Calculated properties

4H-SnS2, hafnium at the tin position, 1/8 substitution
functional: HSE
calculated largest energy gap near the Fermi level: 1.598 eV
calculated E_LUMO − E_HOMO: 1.598 eV
experiment: undoped SnS2 (4-layer polytype, P63mc): band gap = 2.22 eV (optical absorption)

CaCoGa4 (Pmma, no. 51), neutral cobalt vacancy, 24-atom host supercell
functional: HSE
N(E) within ~0.4 eV of EF: 0.223 states/eV per atom

ordered Hf0.5Zr1.5S3 (C2/m, no. 12), carbon at the sulfur position (site 2 of 2), 1/18 substitution
functional: HSE
remark: doubtful: the cells may differ in a second way, such as a distortion that only some of them made, so their differences needn't come from the stated change
ΔE_sub: 2.46 eV

HfSeH2 (R-3m, no. 166), isolated sheet, thickness of 3 layers
functional: r2SCAN+rVV10
EA: 4.78 eV

Mg2HfZn3, film, in (101) orientation,, t_film ≈ 12 Å, surface ∥ parent {310}_cubic
functional: HSE12+SOC
work function: 4.00 eV

antiperovskite La3InO, neutral lanthanum vacancy, 40 atoms per supercell, pure elements as reference
functional: AM05
remark: doubtful: it includes the strain energy of another functional's geometry
formation energy E_f: 1.89 eV

CrCoB (Fmmm, no. 69), (110) facet, 3.5 Å thick film
functional: r²SCAN
remark: doubtful
N(E) within ~0.2 eV of EF: 0.565 states/eV per atom
spin polarization near EF: -12.16 %

Zn3Al2O6 (R3m, no. 160), neutral zinc vacancy (site 2 of 3), 44-atom host supercell
functional: GGA-PBEsol
remark: doubtful: the moment doesn't fit the electron count, so bands are partly filled on this k-mesh
M_tot per cell: 1.755 μB
largest local spin magnetic moment μ_spin: 0.341 μB

tavorite-type FeSO4F (C2/c, no. 15)
functional: B3PW91
remark: not the ground state
calculated largest energy gap near the Fermi level: 3.247 eV
calculated E_LUMO − E_HOMO: 3.247 eV
largest local spin magnetic moment μ_spin: 4.297 μB
experiment: ordered moment = 4.32 μB (for Fe, 2 K, neutron powder diffraction)

Zr2Si (I4/mcm, no. 140), iridium at the zirconium position, 1/16 substitution
functional: TM
N(E) within ~0.4 eV of EF: 0.605 states/eV per atom

HfSc2Pt2Ag3 (Amm2, no. 38)
functional: HSE
polycrystalline longitudinal elastic wave velocity vl: 4.038 km s⁻¹
vt (polycrystal): 2.146 km s⁻¹
elastic-constant Debye temperature TD: 267.0 K

ScInGa2Al3N7 (Cm, no. 8)
functional: HSE
remark: doubtful: it includes the strain energy of another functional's geometry
mixing enthalpy with respect to Cm ScGa3Al3N7 and Cm ScIn3Al3N7: 3.001 meV atom⁻¹

NbIr2Rh (P4/mmm), Mo substituting for Nb, 1 in 8
functional: GGA-PBEsol
N(E) within ~0.4 eV of EF: 0.477 states/eV per atom

WAl3 (Pmm2, no. 25)
functional: HSE
N(E) within ~0.4 eV of EF: 0.251 states/eV per atom

Ba4BiI5 (Immm, no. 71), neutral iodine vacancy (6-fold site), 30-atom host supercell
functional: r²SCAN
M_tot per cell: 1 μB
largest local spin magnetic moment μ_spin: 0.082 μB

Bi3SeS3 (P21/m), As substituting for Se, 1 in 4
functional: r2SCAN+D3(BJ)
N(E) within ~0.4 eV of EF: 0.293 states/eV per atom

MgSc3Au2 (Pmc21, no. 26), lead at the magnesium position, 1/4 substitution
functional: r²SCAN
unit-cell parameter a: 4.686 Å
lattice parameter b: 8.416 Å
c: 6.396 Å
average distance from the dopant site to its 13 nearest neighbors: 3.233 Å
ΔV/V (per-atom volumes): 0.925 %

KNaLiRhH6 (F-43m, no. 216)
functional: r²SCAN
mean atomic volume: 10.7 A^3/atom

Ti2FeAl3 (P63/mmc, no. 194), manganese at the iron position, 25% Mn substitution
functional: LDA
remark: doubtful
M_tot per cell: 0.000 μB

TiFe4Au (F-43m, no. 216), neutral gold vacancy, 24-atom host supercell
functional: TASK
remark: doubtful
N(E) within ~0.4 eV of EF: 0.637 states/eV per atom
spin polarization near EF: -62.32 %
M_tot per cell: 35.14 μB
largest local spin magnetic moment μ_spin: 2.673 μB

FePd2S2 (Ibam, no. 72)
functional: PET-OMat-S (machine-learned potential)
mean atomic volume: 14.5 A^3/atom

Ir2NiCu2Al5 (Amm2, no. 38)
functional: MACE-MPA-0 (machine-learned potential)
mean atomic volume: 13.2 A^3/atom

Ti5FeN6 (C2/m, no. 12)
functional: HSE
remark: not the ground state
N(E) within ~0.4 eV of EF: 0.269 states/eV per atom
spin polarization near EF: -8.02 %
largest local spin magnetic moment μ_spin: 3.565 μB

ScO2 (C2/m), Zr substituting for Sc, 1 in 8
functional: mBEEF
remark: doubtful: it includes the strain energy of another functional's geometry
ΔE_sub: 0.71 eV